Compound  Space group  Case  Method  Remark  Bulk modulus [GPa]  experiment
HfN  Fm-3m  on the lattice of InN  GGA-PBEsol  doubtful  195  unstrained HfN (rock salt, Fm-3m): bulk modulus = 306 GPa (from single-crystal elastic constants)
Ta$_{3}$Mo$_{3}$C$_{2}$N  P3, #143  -  SevenNet-l3i5 (machine-learned potential)  -  248  -
MoRuSi  F-43m, #216  in the unit cell of MoCoSi  PET-OMat-S (machine-learned potential)  -  369  -
In$_{3}$Ga$_{3}$N$_{4}$As$_{2}$  Cm, #8  -  PET-OMat-S (machine-learned potential)  -  84  -
SrHgAsBr  Pmm2  -  PET-MAD-S 1.6 (machine-learned potential)  -  20  -
InGaNAs  P3m1, #156  -  GGA-PBE  -  66  -
Sr$_{3}$Ti$_{2}$SnO$_{9}$  P4/mmm, #123  -  rigid-ion Morse (force field)  -  163  -
Ag2CuIn  Pmm2  -  SevenNet-l3i5 (machine-learned potential)  -  94  -
CsCl-type RuHf  -  -  PET-MAD-S 1.6 (machine-learned potential)  -  152  -
FeMn$_{2}$Sn  Fm-3m, #225  -  PET-OMat-S (machine-learned potential)  -  140  -
Ti4Ni3P8  P-4m2  -  PET-OMat-S (machine-learned potential)  -  140  -
Sc$_{5}$InN$_{6}$  C2/m, #12  -  GGA-PBEsol  -  207  -
rock-salt TaC  Fm-3m  -  optB88-vdW  -  325  bulk modulus = 344 GPa (room-temperature experiment of Brown et al. 1966)
Rb2WCl6  Fm-3m  -  GGA-PBE  -  11  -
CrVHfN$_{3}$  I4mm, #107  -  MACE-MPA-0 (machine-learned potential)  -  216  -
Cs$_{2}$AgSbI$_{6}$  P4/mmm, #123  -  MACE-MPA-0 (machine-learned potential)  -  15  -